Compound; Space group; System; Functional; Calculated band gap [eV]; experiment
K2NaLuF6; I4/m; -; HISS+SOC; 9.3; -
Al2Te2ClBr; Cm; -; HISS+SOC; 3.2; -
Al3Ni2Pt; P4/mmm; -; LDA; 0.0; -
FeTa5; Cmmm; -; HISS; 0.0; -
CdNaTeI; R3m; -; HSE06; 2.0; -
CaZnBr2; R-3m; -; GGA-PBEsol; 2.3; -
ZnCd4S5; R3m; -; r²SCAN; 1.6; -
Hg3STe2; Cmc21; -; LDA; 0.0; -
NbAlO4; P2/c; +1% equibiaxial strain in (100); evGW0@r2SCAN; 5.2; -
rhombohedral CuLaO3; -; [0001] axis strained uniaxially by +2.4%; GGA-PBEsol; 0.0; -
Ba3GeSe5; I4/mcm; -; HSE06; 1.8; -
ZrHfY4N6; C2/m; -; HSEsol+SOC; 0.0; -
TaScO4; P21/c; -; evGW0@r2SCAN; 4.5; -
alpha-Bi2O3; P21/c; +1.6% equibiaxial strain in (001); HSE06; 3.4; unstrained Bi2O3 (α, monoclinic, P21/c): band gap = 2.8 eV
stannite-type HgCu2GeS4; -; -; PBE0; 1.9; HgCu2GeS4 (high-temperature orthorhombic, Pmn21): band gap = 1.6 eV
Zn2BeHgS2Se2; P2; -; HISS; 2.6; -
K4RbF5; C2/m; -; GW (G₀W₀@PBE); 9.5; -
Al4Se3S3; Cm; -; LDA; 1.4; -
GaCu6Hf; P4/mmm; using the HfRh6Ga cell parameters; HSE03; 0.0; -
VNO2F6; Cmmm; -; HSE06+D3(BJ); 5.2; -
herzenbergite (SnS); -; -2.4% equibiaxial strain in (010); HSE06; 1.4; unstrained SnS (orthorhombic, Pnma): band gap = 1.07 eV (ceramic)
LaBr2Cl; Cmcm; -; HISS; 5.1; -
Sn2Mg2GeO8; C2; -; sX-LDA; 4.1; -
BiAlCa2O6; I4/m; -; r2SCAN0; 4.2; -